Computed values

[SevenNet-0 (machine-learned potential)] VCr7N8 (space group P3m1) (remark: doubtful): second-order elastic constant C44 = 143.8 GPa, Hill-averaged Poisson ratio = 0.297, polycrystalline P-wave velocity = 8.186 km s⁻¹, vt (polycrystal) = 4.398 km s⁻¹, Debye temperature from elastic wave velocities = 719.2 K
[DFT (PBEsol)] δ-Pd2Al3 (space group P-3m1): density of states N(E) averaged over approximately EF ± 0.2 eV = 0.233 states/eV per atom, Drude plasma energy ħω_p averaged over directions = 5.854 eV, ħω_p,ab = 6.236 eV, c-axis unscreened plasma energy = 5.004 eV, ⟨ρλ⟩ (orientational average) = 14.04 10⁻¹⁶ Ω m², ab-plane ρ × λ = 12.51 10⁻¹⁶ Ω m²
[PET-MAD-S 1.6 (machine-learned potential)] ordered PbGe0.5Si2.5 (space group Cm, #8) (remark: without LO-TO splitting): highest-frequency Γ mode without LO–TO splitting = 443 cm⁻¹
[SevenNet-0 (machine-learned potential)] T1-phase NaNbO3: cell volume per atom = 12.4 Å3/atom; vs observed: NaNbO3 (Pbcm): volume = 11.88 Å³/atom (diffraction)
[PET-OMat-S (machine-learned potential)] ordered Hg0.5Zn0.5S (space group P3m1, #156): second-order elastic constant C44 = 21.23 GPa, Hill-averaged Poisson ratio = 0.324, polycrystalline P-wave velocity = 3.873 km s⁻¹, vt (polycrystal) = 1.977 km s⁻¹, Debye temperature from elastic wave velocities = 230.5 K
[DFT (PBE)] MgNiO2 (space group P3m1, #156) (remark: doubtful): net magnetic moment μ = 0.50 μB per atom
[EAM (force field)] CuTi (space group C2/m, #12) (remark: doubtful: it relaxed to a cell whose proportions differ from the given one's by over 8%; without LO-TO splitting): highest-frequency Γ mode without LO–TO splitting = 303 cm⁻¹
[DFT (PBE)] ordered In0.5Ga0.5P0.5As0.5 (space group R3m, #160): formation enthalpy = -0.30 eV/atom
[DFT (PBEsol)] AlAuTe2 (space group P3m1, #156): density = 6.583 g/cc, mean NN distance = 2.645 angstrom, lattice parameter a = 4.426 angstrom, cell length c = 7.125 angstrom, ⟨dNN⟩ (Au site, 4-fold coordination) = 2.683 angstrom
[PBE+U] AsCrFO4 (space group Pnma, #62): net magnetic moment μ = 0.29 μB per atom
[PBEsol+U] La2MnO6Sn (space group Fm-3m, #225), under an applied pressure of 10 GPa: net magnetic moment μ = 0.49 μB per atom
[DFT-LDA] CuO6Pb2Te (space group I4/m, #87): maximum local spin moment = 0.000 Bohr magnetons